Computed values

When Na3LaS3 in Pm-3m is calculated with HSE06, the theoretical minimum direct band gap is 2.79 eV. We ran PBE on LiLa2VO6 in P21/c and found that its volume per atom is 12.1 A^3/atom. We ran PBE on MgCo2 in Fd-3m and found that its formation energy per atom is -0.01 eV/atom. When Tl5AsS4 in Cm is calculated with PBEsol, the volume per atom is 28.4 A^3/atom. We ran r2SCAN+rVV10 on MgNi(OH)6 in R3 and found that its formation energy per atom is -1.32 eV/atom. When RbKPtC2 in P3m1 is calculated with r2SCAN+rVV10, the ρ is 4.66 g/cm3, the signed distance to the hull of all other phases (positive above) is 6 meV/atom and the crystal binding energy relative to isolated atoms is 4.79 eV/atom. We ran r2SCAN on In2SiTe5 in Imm2 and found that its formation energy per atom is -0.29 eV/atom. We ran optB86b-vdW on lithium hydroxide in P3112 and found that its volume per atom is 7.3 A^3/atom. In experiments on LiOH (P4/nmm), the volume is 9.08 Å³/atom (diffraction). When LiTl2LuCl6 in Fm-3m is calculated with HSE06, the theoretical bandgap is 5.38 eV. When K2SnO2F2 in I4/mmm is calculated with an optimally tuned hybrid (PBE-based), the optimally tuned αSR is 27.3 % and the mean-square spread of the Wannier orbital chosen for optimal tuning is 1.03 Å². When Ta5IrB2 in I4/mcm is calculated with PBE, the volume per atom is 14.7 A^3/atom. When CaVH4 in P4/mmm (no spin) is calculated with r2SCAN, the formation energy per atom is -0.31 eV/atom. When GaNbMoO7 in R3m is calculated with r2SCAN, the ρ is 3.04 g/cm3 and the crystal binding energy relative to isolated atoms is 5.81 eV/atom. We ran PBE on Tl2SnAs2S6 in P-3 and found that its magnetic moment is 0.00 Bohr magnetons per atom. We ran PBEsol, harmonic on PaPtGe in P-6m2 and found that its lowest zone-centre optic phonon wavenumber calculated with PBEsol (negative when imaginary) is -86 cm⁻¹, its PBEsol wavenumber of the highest mode at q = 0 with no LO-TO correction is 246 cm⁻¹, its lowest phonon frequency at cell-doubling q-points (PBEsol, negative if imaginary) is -40 cm⁻¹, its most negative phonon frequency (PBEsol, 0 if no imaginary modes) is -86 cm⁻¹ and its ω_max (PBEsol phonons) is 262 cm⁻¹. When LaMn2As2 in I4/mmm is calculated with r2SCAN, the formation energy per atom is -0.94 eV/atom.